Simulation summary

When Mg2RuO4 [P4122] is calculated with r2SCAN, the density is 4.69 g/cm³ and the cohesive energy is 5.19 eV/atom.
We ran r²SCAN+rVV10 on ZrSe2S [P2_1/m] and found that its bulk modulus is 41 GPa.
We ran r²SCAN+rVV10 on AgZn2AlTe4 [I-42m] and found that its net moment is 0.00 μB per atom.
We ran r²SCAN+rVV10 on the (100) surface of Fr2SrCdAt6 [P21/c] and found that its surface energy is 0.19 J/m².
When LaPtSb [P6_3/mmc] is calculated with r2SCAN, the energy of formation is -1.33 eV per atom.
We ran r2SCAN on TlPd2TiO5 [Cmmm] and found that its density is 7.83 g/cm³, its energy above competing phases is 105 meV/atom, its cohesive energy is 4.74 eV/atom and its states at Fermi level is 0.21 per eV per atom.
When ScTi2N [Cmmm] is calculated with r2SCAN, the shear modulus is 74 GPa and the Young's modulus is 187 GPa.
When rammelsbergite (NiAs2) [Pnnm] is calculated with r²SCAN+rVV10, the volume is 16.1 Å³ per atom. In experiments on NiAs2 (Pnnm), the volume is 16.29 Å³/atom (diffraction).
We ran HSE06 on Th2TcAuSnTe [R3m] and found that its calculated least direct gap is 0.51 eV.
We ran r²SCAN+U on VB2O4 [P2_1/c] and found that its energy of formation is -2.43 eV per atom.
We ran r²SCAN+rVV10 on Cu2CSe3 [P2] and found that its net moment is 0.00 μB per atom.
We ran r2SCAN on the (110) surface of CoPd5Si2 [P21/m] and found that its work function is 4.91 eV.
When Li2CuFeRh4O9 [R3m] is calculated with r²SCAN+U, by a search for non-collinear orders, the net moment with spins free to turn is 0.00 μB per formula unit.
We ran r2SCAN on CaMo3P [P-3m1] and found that its density is 6.28 g/cm³, its energy above competing phases is 54 meV/atom, its cohesive energy is 4.96 eV/atom and its states at Fermi level is 0.32 per eV per atom.
We ran r²SCAN+rVV10 on Co2NbTe6 [P-3m1] and found that its density is 7.46 g/cm³, its energy above competing phases is 16 meV/atom, its cohesive energy is 3.83 eV/atom and its states at Fermi level is 0.46 per eV per atom.
We ran r2SCAN on Sr4CuO5 [Pmmn] and found that its net moment is 0.00 μB per atom.
We ran r²SCAN+rVV10 on ZnGe2P2 [P-4] and found that its volume is 20.3 Å³ per atom.
We ran r²SCAN+U on Ca4Cu3TiO9 [Ima2] and found that its shear modulus is 60 GPa and its Young's modulus is 154 GPa.
When GaMoO3 [R-3] is calculated with the RPA on the spins' coupling (on r²SCAN+U's orbitals), the lead of parallel spins by the RPA is -503 meV per magnetic atom.
We ran r²SCAN+rVV10 on CuRu2OI6 [Cm] and found that its energy of formation is -0.23 eV per atom.
We ran r2SCAN on CaMn4Al8 [I4/mmm] and found that its net moment is 0.00 μB per atom.
We ran r²SCAN+U on AuCrTiMoO6 [P1] and found that its largest atomic moment is 2.46 μB, its magnetisation is 0.00 T and its lead of parallel spins over the best other order is -2 meV per magnetic atom.
When the (10-14) surface of Hf2TaC2N [P63/mmc] is calculated with r2SCAN, the work function is 3.76 eV.
We ran r2SCAN on Lu2RuO6 [Pbca] and found that its energy of formation is -2.58 eV per atom.
When Ba2TaO5 [P-1] is calculated with r2SCAN, the density is 7.20 g/cm³, the energy above competing phases is 38 meV/atom and the cohesive energy is 6.30 eV/atom.
We ran r2SCAN on BaYCuO3 [P2_1/c] and found that its volume is 17.9 Å³ per atom.
When half-Heusler YPdSb [F-43m] is calculated with r2SCAN, the relative energy of the ZrBeSi-type form is 112 meV per atom.
When the (01-11) SrSn2 surface [P-3m1] is calculated with r2SCAN, the work function is 3.95 eV.
We ran r2SCAN on Cu3Zn3In [Pmmm] and found that its net moment is 0.00 μB per atom.
We ran r2SCAN on Pt3RhO5 [P1] (remark: the magnetic order is undecided) and found that its net moment is 0.06 μB per atom.
We ran AFQMC on the volume (with the RPA's size correction) on Mg4GeSiO8 [F-43m] and found that its volume by AFQMC is 9.72 Å³ per atom, its correction by AFQMC to the volume is 0.3 % and its bulk modulus by AFQMC is 198 GPa.
When NbMoAs2 [P2_1/m] is calculated with r2SCAN, the volume is 17.2 Å³ per atom.